First-principles data

The (100) surface of Gd3GaN in Pm-3m was studied in r2SCAN, where its Ead (intact H2, r2SCAN) equals -0.14 eV. As measured, ZnO (P63mc) has a saturation moment per atom of 0.0045 μB (298 K, defect-induced, 480 nm sputtered oxygen-tuned film; thicker films diamagnetic, SQUID magnetometry). ZnO (zinc(II) oxide) was studied in HSE06, where its net magnetic moment μ equals 0.00 μ_B/atom. Within r2SCAN, Cd2TeO5 in P21/c is found to have a net magnetic moment μ of 0.00 μ_B/atom. Within the Wannier-Mott model (on r²SCAN's masses and permittivity), AgInTe2 in I-42d (remark: by the Wannier-Mott model) is found to have a calculated binding energy of the exciton associated with the optical gap of 0.01 eV. Co on Y's site in YSc3O6 in Ia-3 was studied in r²SCAN, against HSE06's band edges, where its depth of the donor charge transition level from the CBM equals 3.83 eV, its acceptor CTL w.r.t. VBM equals 2.44 eV and its depth of the deepest CTL from the closest band edge equals 2.44 eV. Within r2SCAN, the Mg-Pt-Cu-Sn compound Mg32Pt16CuSn15 in Fmm2 is found to have a theoretical density of 7.69 g/cm³, an E_hull (compound itself excluded from the hull) of 16 meV atom⁻¹, an atomization energy per atom of 3.70 eV/atom and a Fermi-level density of states of 0.16 per eV per atom. The (100) facet of Pr2VO4(AsO4) in I-4m2 was studied in the study of adsorption in HSE06 (starting from r²SCAN's structures), where its adsorption energy E_ads of OH calculated with the HSE06 hybrid functional equals 2.27 eV. the W-Cd compound W31Cd in Fm-3m was studied in r2SCAN, where its incompressibility equals 310 GPa. Cd31ReO16Te16 in C2 was studied in r2SCAN, where its atomic volume equals 23.7 Å³/atom. Sr2ZnSi2O7 (strontium zinc silicate) in P-421m (face: (0 0 1)) was studied in r²SCAN+rVV10, where its surface energy γ of the (001) face with its energetically favored termination equals 1.33 J/m². Sc3O4Br in Pmmn was studied in r2SCAN, where its theoretical density equals 3.75 g/cm³, its E_hull (compound itself excluded from the hull) equals 144 meV atom⁻¹ and its atomization energy per atom equals 6.51 eV/atom. When Dy3GaO6 (Cmc21) is measured, the volume is 13.43 Å³/atom (diffraction). Dy3GaO6 (dysprosium gallium oxide) in Cmc21 was studied in HSE06, where its atomic volume equals 13.2 Å³/atom. Within r²SCAN+rVV10, La2N2S in C2/c is found to have an incompressibility of 95 GPa. Co2AuTe4 (cobalt gold telluride) in C2/m was studied in r²SCAN+rVV10, where its theoretical density equals 8.82 g/cm³, its E_hull (compound itself excluded from the hull) equals 127 meV atom⁻¹, its atomization energy per atom equals 3.44 eV/atom and its Fermi-level density of states equals 0.32 per eV per atom. Ga4Al2O9 (gallium aluminum oxide) in C2/m was studied in r2SCAN, where its incompressibility equals 190 GPa. SnTe3 (tin telluride) in P21/m was studied in optB86b-vdW, where its theoretical density equals 6.29 g/cm³, its E_hull (compound itself excluded from the hull) equals 81 meV atom⁻¹ and its Fermi-level density of states equals 0.20 per eV per atom. Within r²SCAN+D4, Bi2GeS4 in R3m is found to have an E_form of -0.32 eV/atom. Within r²SCAN+rVV10, CsBiGeS4 in P21/c is found to have a rigidity modulus of 13 GPa and a modulus of elasticity of 33 GPa. B-site ordered inverse spinel NFO in P4122 (element: O, face: (1 1 0)) was studied in r²SCAN+U, where its E_f(V_O) at the surface equals 2.10 eV. Within the study of adsorption in HSE06 (starting from r²SCAN's structures), the (0001) facet of InGeSe in R-3m is found to have an E_ads(O) from HSE06 of 2.87 eV, an E_ads(S) from HSE06 of 1.93 eV and an oxygen adsorption energy minus sulfur adsorption energy with the HSE06 hybrid functional of 0.93 eV. Cr at infinite dilution in CrTi15N16 (chromium titanium nitride) in Im-3m was studied in PBEsol, where its dissolution energy of the dopant equals 0.09 eV, its dopant solution energy at the solubility limit equals 0.52 eV, its volume change per dopant atom equals -1.8 Å³ and its Eb (solute–vacancy) equals 0.00 eV. Experimentally, AgGaO2 (Pna21) has a volume of 13.59 Å³/atom (293 K, diffraction). alpha-silver gallium oxide was studied in r2SCAN, where its atomic volume equals 12.0 Å³/atom. Ca4MgN (calcium magnesium nitride) in Cmcm was studied in r²SCAN+rVV10 (remark: the magnetic order is undecided), where its largest local moment equals 0.14 μ_B, its saturation magnetization equals 0.02 T and its magnitude of the spin polarization at the Fermi level equals 47 %. Within HSE06 with spin-orbit coupling where it matters, over all directions, fresnoite (Ba2TiSi2O8) is found to have an average electron effective mass of 3.95 m_e.